Simulation summary

- Al2N (I41/amd): r2SCAN volume 14.0 Å^3/atom
- ilmenite-type magnesium metagermanate: HSE06 calculated VBM–CBM gap 5.94 eV; vs measured: MgGeO3 (Pbca): optical gap 5.68 eV (polycrystal, 295 K, diffuse reflectance)
- ZrN2O5 (P-1): r2SCAN+rVV10 density 2.95 g/cm³, cohesive energy Ec 5.25 eV per atom
- Ni2Pd3 (R-3m): r2SCAN density 10.69 g/cm³, cohesive energy Ec 4.32 eV per atom, density of states at the Fermi level 0.461 per eV per atom
- Ni2Ga2O5 (P-1): r2SCAN+U volume 10.0 Å^3/atom
- AgInGe2As4 (I-4): r2SCAN+rVV10 density 5.64 g/cm³, energy above the convex hull of competing phases 52 meV atom⁻¹, cohesive energy Ec 3.35 eV per atom, density of states at the Fermi level 0.00 per eV per atom
- Ca2Cu5N3 (Amm2): r2SCAN ΔHf -0.34 eV per atom
- VWNi2 (P21/m): r2SCAN density 11.71 g/cm³, energy above the convex hull of competing phases 57 meV atom⁻¹, cohesive energy Ec 5.61 eV per atom, density of states at the Fermi level 0.60 per eV per atom
- Nd2MnTiO6 (P21/c): r2SCAN shear modulus 74 GPa, elastic modulus (E) 194 GPa
- Ca3Fe2(SeO3)6 (R-3c): r2SCAN+U B0 57 GPa
- Bi2IrO7 (C2/c): r2SCAN+rVV10 maximum local magnetic moment 0.32 μ_B, spontaneous magnetization 0.00 T, magnitude of the spin polarization at the Fermi level 0.00 %, energy gain of the FM state over the most stable alternative spin configuration -23 meV per magnetic atom
- CrTcOF5 (P2/c): r2SCAN+U ΔHf -2.56 eV per atom
- Ge3As6S (Cm): r2SCAN+rVV10 ΔHf -0.09 eV per atom
- Fe3Rh (Fm-3m): r2SCAN B0 205 GPa
- Fe2O3 (iron(III) oxide) (R-3): r2SCAN+U ΔHf -1.62 eV per atom; vs measured: Fe2O3 (α, R-3c): formation enthalpy -824.2 kJ/mol, or -1.708 eV/atom (298 K)
- MnCo2Ru2B (P63/mmc): r2SCAN B0 221 GPa